First-principles data

| Formula | Space group | Case | Theory | Remark | Computed bandgap energy [eV] | observed |
|---|---|---|---|---|---|---|
| PdPtOCl2 | C2/c | - | revTPSS | - | 0.85 | - |
| rhombohedral In2AgAu2Pd3 | R3m | - | HSE06 | - | 0.00 | - |
| PbHf5C3Ge3 | P3m1 | - | LDA | - | 0.00 | - |
| In3GaTe2S2 | F222 | at 6 GPa | HSE06 | - | 0.00 | - |
| ScAlCl6 | - | sheet | PBEsol | - | 3.84 | - |
| TlLi2BiCl6 | R-3 | - | SCAN0 | - | 5.15 | - |
| triclinic Co4V3TaGe4 | P-1 | - | HSE06 | - | 0.00 | - |
| orthorhombic ordered Sn0.5Ge0.5AlP2 | Amm2 | Amm2-type order, 0% pairs of dissimilar atoms | PBEsol | - | 0.00 | - |
| triclinic SnSr2Ba2S5 | P1 | P1-type order, 44% pairs of dissimilar atoms | LDA | - | 1.76 | - |
| tetragonal TiSc2SrO6 | P4/mmm | lattice fixed to that of SrSc2HfO6 | HSEsol | - | 0.88 | - |
| Co2Ga3 | P-3m1 | -1% uniaxial strain along [0001] | MS0 | - | 0.00 | - |
| blue gold (In2Au) | - | +1.5% [111] uniaxial strain, lateral dimensions fixed | HISS | - | 0.00 | unstrained In2Au (Fm-3m): band gap = 0 eV (a metal, no gap) |
| InAl3N3As | P3m1 | - | HSE06 | - | 0.00 | - |
| Cu3TeS3F | R3m | - | HSE06 | - | 1.69 | - |
| tetragonal PtF2 (platinum difluoride) | P42/mnm | lattice fixed to that of NiF2 | LAK | doubtful: a missing or small moment may come from starting with too little spin, or none | 0.00 | - |
| IrPtCu2Al2 | Fmm2 | - | HSEsol+SOC | - | 0.00 | - |
| orthorhombic GeH2ClI | Pna21 | at 8 gigapascals | r²SCAN0 | - | 5.03 | - |
| monoclinic PbN3I | P21/m | - | GW (G0W0 from r²SCAN) | - | 3.40 | - |
| HoBi2O4Cl | P4/mmm | - | r2SCAN | - | 1.64 | - |
| Ta5Fe | Cmmm | spins alternating (010) planes | r2SCAN | - | 0.00 | - |
| orthorhombic Ru3Ni2 | Immm | - | AM05+SOC | - | 0.00 | - |
| B1 strontium oxide | - | - | HSE06+D3(BJ) | - | 4.77 | band gap = 5.7 eV |
| monoclinic Bi4S2TeSeCl4 | Cm | - | rev-vdW-DF2 | - | 1.13 | - |
| Mg2BeCd3S6 | P3m1 | - | DD-r²SCANH | - | 3.18 | - |
| monoclinic ZnBeTe2 | Cm | - | HSEsol | - | 2.43 | - |
| tetragonal AgInTe2 (silver indium telluride) | I-42d | - | HSE06 | - | 0.99 | band gap = 0.96 eV (chalcopyrite) |
| monoclinic C6H8As2 | P21/c | at 4 gigapascals | HISS+SOC | - | 1.79 | - |
| monoclinic TaCrMg2N4 | P2/m | - | HSE06 | - | 1.47 | - |
| monoclinic ZnAgLaSr | Pm | - | HSE06 | - | 0.00 | - |
| tetragonal ZnPt5Si | P4/mmm | - | r2SCAN | - | 0.00 | - |
| orthorhombic Ag2GeS3 | Cmc21 | +2.4% biaxial strain parallel to (100) | evGW0@r²SCAN | - | 1.56 | unstrained Ag2GeS3 (Cmc21): band gap = 1.98 eV (optical absorption edge) |
| tetragonal NiFe4Mn5 | P4/mmm | - | PBEsol+DMFT | - | 0.00 | - |